First-principles data

When OsSi (P213) is measured, the volume is 13.22 Å³/atom (diffraction). PET-OMAD-S (machine-learned potential) predicts that OsSi (space group #221) has a V/N of 13 Å^3/atom.
r2SCAN gives VAs (space group P63/mmc) a V/N of 15 Å^3/atom.
PBEsol predicts that Ba2NCl (space group #166) has a V/N of 27 Å^3/atom.
In experiments on NiAs (P63/mmc) at ambient pressure, the volume is 14.07 Å³/atom (diffraction). PET-MAD-S 1.6 (machine-learned potential) predicts that nickeline (NiAs) (space group P63/mmc) (at 15 GPa) has a V/N of 13 Å^3/atom.
PBEsol predicts that Na2BrF (space group #123) has a V/N of 21 Å^3/atom.
EAM (force field) predicts that TiMo3 (space group #123) has a V/N of 16 Å^3/atom.
Measurements on NaBr (Fm-3m) find a volume of 26.64 Å³/atom (diffraction). r2SCAN+D4 predicts that rock-salt NaBr (space group #225) has a V/N of 26 Å^3/atom.
In experiments on unstrained Ti (P63/mmc), the volume is 17.66 Å³/atom (diffraction). EAM (force field) gives Ti (space group #191) (+0.5% uniaxial strain along [1-100]) a V/N of 18 Å^3/atom.
PET-OMAD-S (machine-learned potential) predicts that HfSnTe4 (space group I-4) has a V/N of 36 Å^3/atom.
When KI (Fm-3m) is measured, the volume is 43.78 Å³/atom (diffraction). PBEsol gives KI (space group Fm-3m) a V/N of 43 Å^3/atom.
Experimentally, unstrained ZnTe (F-43m) has a volume of 28.08 Å³/atom (diffraction). bond-order (force field) gives zinc-blende ZnTe (-1.5% biaxial strain in the (110) plane) a V/N of 27 Å^3/atom.
In the lab, unstrained TaCo3 (Pm-3m) shows a volume of 12.36 Å³/atom (diffraction). PBEsol gives L12 TaCo3 (+2% uniaxial strain along [001]) a V/N of 12 Å^3/atom.
r2SCAN predicts that B2AsSb (space group #160) (-3% uniaxial strain along [0001]) has a V/N of 16 Å^3/atom.
In the lab, LaH2 (Fm-3m) shows a volume of 15.09 Å³/atom (diffraction). PBE+D3(BJ) predicts that fluorite-type LaH2 (space group Fm-3m) has a V/N of 15 Å^3/atom.
In the lab, AgBr (Fm-3m) at ambient pressure shows a volume of 24.07 Å³/atom (diffraction). PBE predicts that rock-salt AgBr (space group Fm-3m) (at 4 GPa) has a V/N of 23 Å^3/atom.
Measurements on SiC (P3m1) find a volume of 10.33 Å³/atom (diffraction). r2SCAN gives 15R-SiC (space group R3m) a V/N of 10 Å^3/atom.
r2SCAN gives Pt2Al3 (space group P-3m1) a V/N of 16 Å^3/atom.
MACE-MPA-0 (machine-learned potential) gives ordered InP0.5As0.5 (space group #166) a V/N of 22 Å^3/atom.
PBE gives ordered Hf0.5Ti0.5C (space group #123) a V/N of 11 Å^3/atom.
PBE predicts that AlB2-type NbB2 (space group P6/mmm) has a V/N of 9 Å^3/atom.
In experiments on HfRu (Pm-3m), the volume is 16.90 Å³/atom (diffraction). r2SCAN gives B2 HfRu (space group Pm-3m) a V/N of 17 Å^3/atom.
As measured, unstrained Ca2ZnN2 (I4/mmm) has a volume of 16.26 Å³/atom (diffraction). PBEsol gives Ca2ZnN2 (space group #139) (-0.8% biaxial strain in the (001) plane) a V/N of 16 Å^3/atom.
In experiments on InN (P63mc), the volume is 15.39 Å³/atom (diffraction). PBEsol predicts that B1 InN has a V/N of 12 Å^3/atom.
In experiments on unstrained BaS (Fm-3m), the volume is 32.58 Å³/atom (diffraction). PET-OMat-S+D3(BJ) (machine-learned potential) gives rock-salt BaS (space group Fm-3m) (-0.75% biaxial strain in the (111) plane) a V/N of 32 Å^3/atom.
In experiments on Sb (R-3m), the volume is 30.20 Å³/atom (diffraction). PBE predicts that rhombohedral Sb (space group R-3m) has a V/N of 32 Å^3/atom.
In experiments on ScAuGe (P63mc), the volume is 18.34 Å³/atom (diffraction). r2SCAN gives ScAuGe (space group #186) a V/N of 19 Å^3/atom.
r2SCAN gives C15 CaPt2 (space group Fd-3m) a V/N of 19 Å^3/atom.
In the lab, KF (Fm-3m) shows a volume of 19.11 Å³/atom (diffraction). PBEsol predicts that rock-salt KF has a V/N of 19 Å^3/atom.
As measured, ScRh3B (Pm-3m) has a volume of 13.56 Å³/atom (diffraction). LDA predicts that ScRh3B (space group #221) has a V/N of 13 Å^3/atom.
Measurements on Sc (P63/mmc) find a volume of 24.81 Å³/atom (diffraction). PBE predicts that hcp Sc (space group #194) has a V/N of 25 Å^3/atom.
PBEsol gives SnIn2 (space group #225) a V/N of 30 Å^3/atom.
In the lab, CdSe (P63mc) at ambient pressure shows a volume of 28.05 Å³/atom (diffraction). PBEsol predicts that sphalerite-type CdSe (at 4 GPa) has a V/N of 26 Å^3/atom.